tetragonal chalcocite (Cu2S) | DD-RSH-CAM with spin-orbit coupling | computed bandgap energy: 1.8 eV [experimental value: Cu2S (chalcocite, orthorhombic): band gap 1.2 eV (direct)]
Sn2MoO5 [P21/c] | HSE | computed bandgap energy: 2.2 eV
NaS2Tl [Pna21, no. 33] | r2SCANh | computed bandgap energy: 2.1 eV
Ca3CdTe4 [P-43m, no. 215] | r²SCAN | computed bandgap energy: 2.3 eV
MgBe2S3 [Cc] | HSE | computed bandgap energy: 4.1 eV
CaIrSn2 [Cmcm, no. 63] | r²SCAN | computed bandgap energy: 0.0 eV
SrAcCrO4 [I4mm] | HSE | computed bandgap energy: 3.9 eV
O56P16Ta7 [P-1, no. 2] | HSE | computed bandgap energy: 0.1 eV
BiLaO3 [R3c, no. 161] | r²SCAN | computed bandgap energy: 3.7 eV
CrO3 [Ama2, no. 40] | HSE06+D3 | computed bandgap energy: 3.7 eV [experimental value: optical gap 2.0 eV]
Li2P2S6 [C2/m, no. 12] | HSE | computed bandgap energy: 2.8 eV
InO6Y3 [Cmc21, no. 36] | HSE | computed bandgap energy: 4.0 eV [experimental value: Y1.5In0.5O3 (alloy, Ia-3): band gap 4.7 eV (film, UV-vis transmission)]
AlZr6N4 [Cmcm] | r2SCAN+rVV10 | computed bandgap energy: 0.0 eV
BaCrN2 [P4/nmm, no. 129] | r²SCAN | computed bandgap energy: 0.0 eV
Mg2CdTe3 [Cc] | G0W0 with spin-orbit coupling | computed bandgap energy: 3.0 eV
AlAsSeZn [Pmm2, no. 25] | an optimally tuned hybrid with spin-orbit coupling | computed bandgap energy: 2.2 eV
Ag3SbO4 [P4122] | r²SCAN | computed bandgap energy: 0.2 eV
O2Sn [P3121, no. 152] | G0W0 with spin-orbit coupling | computed bandgap energy: 4.6 eV [experimental value: O2Sn (rutile, P42/mnm): band gap 3.7 eV (0 K)]
GaInN2 [Pna21, no. 33] | HSE | computed bandgap energy: 1.7 eV [experimental value: In0.5Ga0.5N (alloy, wurtzite, P63mc): band gap 1.75 eV (film, 295 K, optical absorption)]
H4Th2Tl [I4/mcm, no. 140] | HSE | computed bandgap energy: 0.0 eV
O6PSrV [P21/c, no. 14] | HSE | computed bandgap energy: 4.1 eV
Mg5O6Zn [C2/m, no. 12] | evGW0 | computed bandgap energy: 7.1 eV
BaO12Sr3Ti4 [I4mm, no. 107] | r2SCANh | computed bandgap energy: 3.1 eV [experimental value: Ba0.25Sr0.75TiO3 (alloy, Pm-3m): band gap 3.4 eV (film, UV-vis spectrophotometry)]
As3In5Se3 [Cm, no. 8] | HSE | computed bandgap energy: 1.1 eV
SrAg2SiS4 [I-42m] | r²SCAN | computed bandgap energy: 1.2 eV [experimental value: band gap 2.08 eV (tetragonal Ag2BaGeS4 type, powder, diffuse reflectance)]
Mn4FeAl5 [C2/m] | r²SCAN | computed bandgap energy: 0.0 eV
KPd2Se3 [R-3m] | r²SCAN | computed bandgap energy: 0.8 eV
OsAl3 [P42/mnm] | HSE | computed bandgap energy: 0.8 eV
Cs2LiTbCl6 [Fm-3m] | HSE (remark: 4f levels left out) | computed bandgap energy: 6.4 eV
CdMgSe2 [P-4m2, no. 115] | DD-RSH-CAM with spin-orbit coupling | computed bandgap energy: 3.1 eV
Na2Ti12O25 [P1] | GW (G0W0@r2SCAN) | computed bandgap energy: 4.9 eV
Ag2SSnTe2 [Cmc21, no. 36] | G0W0 with spin-orbit coupling | computed bandgap energy: 0.4 eV